PET-OMAD-S (machine-learned potential) gives HfO$_{6}$Sr$_{2}$Zr (No. 127) (+1.2% biaxial strain in the (001) plane) a strain-induced change in total energy of 3.458 meV atom⁻¹ and a mean in-plane normal stress in the tension-positive convention of 3.345 GPa.
MACE-MPA-0 (machine-learned potential) predicts that cubic cesium lead bromide (No. 221) (+1.6% uniaxial strain along [111], other dimensions held) has a strain-induced change in total energy of 0.907 meV atom⁻¹ and a uniaxial stress (tension positive) of 0.413 GPa.
DFT (r2SCAN) gives Fe2PdNi (P3m1) a magnetic moment of 1.69 μB/atom.
DFT-PBE predicts that Hf3P2S3 (P-62m) has a density of states N(E) averaged over approximately E$_{F}$ ± 0.2 eV of 0.148 states/eV per atom.
DFT (r2SCAN) predicts that Zr3NbC4 (R-3m) (-1% biaxial strain in the (0001) plane) has an ε$_{⊥}$ (normal to the (0001) plane) of 0.557 %.
PET-OMAD-S (machine-learned potential) gives NbSc$_{5}$ (No. 25) a formation energy from the elements of 0.07 eV/atom.
PBE+D3(BJ) predicts that Ge$_{2}$SSe$_{7}$Sn$_{2}$ (No. 8) has a minimum first-shell distance around Sn of 2.586 angstrom and a maximum first-shell bond length around tin of 2.702 angstrom.
DFT-PBE predicts that O$_{10}$SbTaV$_{2}$ (No. 6) has an average volume per atom of 13.3 Å³ per atom.
MACE-MPA-0 (machine-learned potential) predicts that Cd$_{2}$KO$_{3}$Rb (No. 166) has an elastic stiffness constant C$_{11}$ of 50.44 GPa, an elastic stiffness constant C$_{12}$ of 37.48 GPa, an elastic stiffness constant C$_{13}$ of -0.75 GPa, an elastic stiffness constant C$_{33}$ of 23.91 GPa and an elastic stiffness constant C$_{44}$ of 0.78 GPa.
DFT-PBEsol predicts that N$_{2}$NbTa (No. 164) (on the lattice of HfTaN2) has a ⟨v$_{F}$⟩ of 3.862 10⁵ m/s.
DFT-PBE gives L10 CuNi (+1% uniaxial strain along [100]) an average volume per atom of 11.6 Å³ per atom.
DFT (LDA) predicts that Si2GeSn (R3m) (-1.5% uniaxial strain along [11-20], other dimensions held) has a density of states N(E) averaged over approximately E$_{F}$ ± 0.2 eV of 0.086 states/eV per atom.
DFT-PBEsol predicts that CInZr$_{2}$ MAX phase (No. 194) has a density of states N(E) averaged over approximately E$_{F}$ ± 0.2 eV of 0.282 states/eV per atom, a G$_{H}$ of 89.08 GPa, an isotropic Young's modulus in the Voigt–Reuss–Hill (VRH) scheme of 217.2 GPa, an elastic stiffness constant C$_{11}$ of 265.9 GPa, an elastic stiffness constant C$_{12}$ of 68.90 GPa and an elastic stiffness constant C$_{13}$ of 65.21 GPa.
DFT (LDA) predicts that argutite (germanium dioxide) (+1.6% uniaxial strain along [100]) has a calculated minimum direct band gap of 1.542 eV. In experiments on unstrained GeO2 (rutile, P42/mnm), the band gap is 4.68 eV (10 K, optical absorption).
PET-OMAD-S (machine-learned potential) predicts that Al3PAs2 (Imm2) has an average volume per atom of 22.0 Å³ per atom.
PET-OMAD-S (machine-learned potential) gives fcc silver an average volume per atom of 16.6 Å³ per atom. When it is measured, the volume is 17.05 Å³/atom (293 K, diffraction).